According to TASK, SnSi6C7 (space group R3m) has a mean electron mass of 0.40 electron masses.

At the DFT-HSE06 level, ordered CdBe<sub>2</sub>S<sub>1.5</sub>Se<sub>1.5</sub> (space group P3m1) shows an elastic constant C13 of 41.05 GPa, an elastic constant C33 of 171.3 GPa, an elastic constant C44 of 30.43 GPa, a Poisson's ratio (Hill average) of 0.282, a longitudinal speed of sound in a polycrystal of 5.279 km/s and a transverse speed of sound in a polycrystal of 2.907 km/s.

At the DFT (LDA) level, In2GaAl2P5 (space group I-4m2) shows a calculated smallest direct gap of 1.382 eV.

At the PBE0 level, KTl2InBr4 (space group P2/m) (-0.8% biaxial strain in the (100) plane) shows a calculated band gap of 3.11 eV.

According to DFT-r2SCAN, Hf2V3NbN6 (space group P-6m2) has a resistivity at 300 K of 45.0 μΩ cm.

According to SevenNet-l3i5 (machine-learned potential), ScAgIn<sub>2</sub> (space group Fm-3m) has an elastic constant C11 of 68.12 GPa, an elastic constant C12 of 74.49 GPa and an elastic constant C44 of 1.12 GPa.

According to DFT-r2SCAN, delta′-dititanium nitride (-3% equibiaxial strain in (100)) has a lowest optical phonon at the zone centre (negative if imaginary) of 222.4 cm⁻¹.

According to PBEsol+DMFT, Rh<sub>2</sub>In<sub>3</sub> (space group P-3m1) (-0.8% strain applied along the [0001] axis) has a largest lasting moment of a d shell in the paramagnet of 0.068 μB, a largest instantaneous moment of a d shell of 1.132 μB and a mass enhancement of the quasiparticles of 1.083.

At the BEEF-vdW level, ordered ZrS<sub>1.5</sub>Te<sub>0.5</sub> (space group Pm) shows a density of states within about 0.2 eV of the Fermi level of 0.099 states/eV per atom.

According to SevenNet-l3i5 (machine-learned potential), Co<sub>2</sub>GaGe<sub>2</sub> (space group P-3m1) has a lowest optical phonon at the zone centre (negative if imaginary) of 103.4 cm⁻¹.

At the DFT-r2SCAN level, rutile ruthenium dioxide (strained +3.6% in shear between [110] and [001]) shows a mean distance to the nearest neighbour of 1.935 Å, a shortest distance from O to its first shell of neighbours of 1.934 Å and a longest distance from O to its first shell of neighbours of 1.998 Å.

At the DFT-r2SCAN level, Ga<sub>2</sub>Al<sub>5</sub>P<sub>4</sub>Sb<sub>3</sub> (space group R3m) (+1.5% equibiaxial strain in (11-20)) shows a strain normal to the (11-20) plane of -0.795 %.

According to DFT-HSE06, strontium metatantalate (space group P4/mmm) has a calculated smallest direct gap of 4.248 eV. In experiments on SrTa2O6 (orthorhombic, Pnma), the band gap is 4.4 eV.

At the DFT-r2SCAN level, chalcopyrite CuGaS2 (space group I-42d) (remark: without LO-TO splitting) shows a top optical phonon of 361 cm⁻¹. Experiment gives it a highest zone-centre phonon of 372 cm⁻¹ (chalcopyrite, Raman spectroscopy).

According to DFT-PBEsol, Cu<sub>2</sub>Zn<sub>3</sub> (space group R-3m) has a density of states within about 0.2 eV of the Fermi level of 0.211 states/eV per atom.

At the DFT-r2SCAN level, ordered ZnGe<sub>0.5</sub>Si<sub>0.5</sub>Sb<sub>1.5</sub>As<sub>0.5</sub> (space group P1) shows a hole mass (harmonic mean over directions) of 0.092 m_e, a highest zone-centre vibration of the computed cell of 352.3 cm⁻¹ and an energy of mixing from Zn2GeSiAs4 and Zn2GeSiSb4 in the I-4 structure of 14.93 meV/atom.